First-principles data

When ScSbSe2Te (R3m) is calculated with DFT-LDA, the computed band-gap energy is 0.94 eV.

When fcc gold is calculated with DFT-LDA, the C44 is 39.62 GPa. Experiment gives it a C44 of 42 GPa (cubic, single crystal, 296.5 K).

When the W-Mo compound WMo (Cmmm) (under uniaxial strain of -1.6% in the [001] direction) is calculated with EAM (force field), the volume per atom is 15.7 Å³/atom.

We ran HSE06 hybrid DFT on In3PAsSb (P3m1) and found that its computed band-gap energy is 0.00 eV.

When double perovskite barium yttrium tantalate (Fm-3m) is calculated with DFT (PBEsol), the ν_VRH is 0.259, the longitudinal wave speed c_L in a polycrystal is 6.116 km s⁻¹, the polycrystalline transverse sound velocity is 3.488 km s⁻¹ and the θ_D^el is 468.2 K.

When the strontium magnesium phosphide SrMg2P2 (P-3m1) (using the SrMg2As2 cell parameters) is calculated with GW (G₀W₀@PBE), the computed lowest direct bandgap is 2.515 eV.

When the potassium bismuth titanium oxide KBiTi2O6 (Pmm2) is calculated with DFT (PBEsol) (remark: doubtful), the directionally averaged hole effective mass (harmonic mean) is 1.531 mₑ.

When Na3As (trisodium arsenide) (P63/mmc) is calculated with DFT (PBEsol) (remark: without LO-TO splitting), the maximum zone-center phonon frequency (no LO-TO splitting) is 212 cm⁻¹.

We ran AM05 on a nanosheet of CrCoS2Br2 and found that its magnetic moment is 0.48 μB/atom.

We ran BLYP on AlB2-type vanadium diboride and found that its E_form is -0.62 eV/atom. Experimentally, it has a formation enthalpy of -48.7 kcal/mol (298 K).

When SnSiO4 (I41/amd) is calculated with DFT (PBEsol), the E_form is -2.17 eV/atom.

We ran optB88-vdW on the magnesium titanium silicide MgTi11Si8 (P4/m) (remark: doubtful: it includes the strain energy of another functional's geometry) and found that its E_form is -0.63 eV/atom.

We ran HSEsol on the tungsten molybdenum silicide WMo2Si6 (C222) (-0.75% equibiaxial strain in (010)) and found that its computed band-gap energy is 0.40 eV.

We ran DFT (PBE) on the Fe-Co-Pd-Ni compound FeCoPdNi (Pmmm) (+1.5% equibiaxial strain in (100)) and found that its magnetic moment is 1.39 μB/atom. As measured, unstrained Fe0.25Co0.25Ni0.25Pd0.25 (alloy, Fm-3m) has a saturation moment per atom of 1.458 μB (50 K, isothermal magnetization curve).

When the Nb-Ru-Mo compound NbRuMo2 (Fm-3m) is calculated with DFT (PBE), the E_form is 0.09 eV/atom.

We ran PET-OMat-S (machine-learned potential) on Hg2SSe (P3m1) (-2.4% biaxial strain in the (0001) plane) and found that its volume per atom is 28.1 Å³/atom.

When WMoN2 (P-6m2) is calculated with LAK, the mean density of states in a window of roughly ±0.2 eV centred on E_F is 0.437 states/eV per atom.

We ran LAK on the yttrium aluminum nitride YAlN2 (P4/mmm) (remark: without LO-TO splitting) and found that its maximum zone-center phonon frequency (no LO-TO splitting) is 621 cm⁻¹.

When BiCuSeO (P4/nmm) (+0.8% uniaxial strain along [100]) is calculated with DFT (PBEsol) (remark: doubtful: the gap is so narrow that the bands may be crossed or inverted), the computed band-gap energy is 0.07 eV. As measured, unstrained BiCuSeO (tetragonal ZrCuSiAs type, P4/nmm) has a band gap of 0.8 eV (powder, 300 K, UV-Vis diffuse reflectance).

We ran DFT (PBEsol) on the strontium titanium niobium oxide Sr2TiNbO6 (P4/mmm) (+1% equibiaxial strain in (001)) and found that its volume per atom is 12.6 Å³/atom.

When a sheet of Si2AsP (+1% biaxial strain in its plane) is calculated with DFT (PBE), the mean nearest-neighbour distance is 2.321 Å, the distance between the outermost atomic planes is 4.750 Å, the minimum first-shell coordination distance d_min of Si is 2.276 Å and the longest Si–neighbour distance in the first coordination sphere is 2.444 Å.

We ran ADP (force field) on the Zr-Nb compound ZrNb3 (Cmmm) (+2.4% equibiaxial strain in (001)) (remark: doubtful: it relaxed to a cell whose proportions differ from the given one's by over 8%) and found that its volume per atom is 19.3 Å³/atom.

We ran r2SCAN meta-GGA on thortveitite-type manganous pyrophosphate (C2/m) and found that its highest spin magnetic moment among all atomic sites is 4.243 μ_B.

When Ga3P2As (Imm2) is calculated with DFT (PBEsol), the unit cell dimension a is 3.897 Å, the b-axis length is 11.69 Å, the unit cell dimension c is 5.509 Å, the crystal density is 4.580 g/cm3 and the mean nearest-neighbour distance is 2.368 Å.

We ran MACE-MPA-0 (machine-learned potential) on LaPdGa2 (Cmmm) (remark: without LO-TO splitting) and found that its maximum zone-center phonon frequency (no LO-TO splitting) is 195 cm⁻¹.

We ran DFT (PBE) on Ba2MnReSb4 (I-4m2) (+1.5% uniaxial strain along [110]) and found that its unit cell dimension a is 4.369 Å, its unit cell dimension c is 24.82 Å, its crystal density is 7.029 g/cm3, its mean nearest-neighbour distance is 3.000 Å, its minimum first-shell coordination distance d_min of Re is 2.693 Å and its longest Re–neighbour distance in the first coordination sphere is 2.693 Å.

When As3Ga2AlN6 (Cm) is calculated with SevenNet-l3i5+D3(BJ) (machine-learned potential), the bulk modulus B_0 is 94 GPa.

We ran DFT (PBEsol) on PbSi2CGe2 (Imm2) (remark: doubtful: it includes the strain energy of another functional's geometry) and found that its E_form is 0.31 eV/atom.

When CuFeSe2 (copper iron diselenide) (P-42m) (-1.5% equibiaxial strain in (001)) is calculated with DFT (PBEsol), the strain along the (001) plane normal is 1.396 %.

We ran DFT-LDA on Fe (elemental iron) (I4/mmm) and found that its mean density of states in a window of roughly ±0.4 eV centred on E_F is 1.409 states/eV per atom and its highest spin magnetic moment among all atomic sites is 1.308 μ_B. In experiments on Fe (γ (fcc)), the ordered moment is 0.7 μB (for Fe, precipitates in fcc copper, 1.5-4.6 K, neutron diffraction).

We ran DFT-LDA on GaAlB2N4 (Amm2) and found that its electron effective mass m* is 0.48 mₑ.

We ran LAK on Mo (molybdenum) (Im-3m) and found that its mean density of states in a window of roughly ±0.2 eV centred on E_F is 0.535 states/eV per atom, its mean magnitude of the group velocity on the Fermi surface is 8.103 10⁵ m/s, its ħω_p (directional average) is 8.082 eV and its direction-averaged ρλ is 6.896 10⁻¹⁶ Ω m². In experiments on it, the plasma energy is 7.5 eV. In experiments on Mo (Im-3m), the product of resistivity and mean free path is 6.2 10⁻¹⁶ Ω m² (film, 295 K, by Fuchs' model, Fuchs-Sondheimer fit of resistivity against thickness).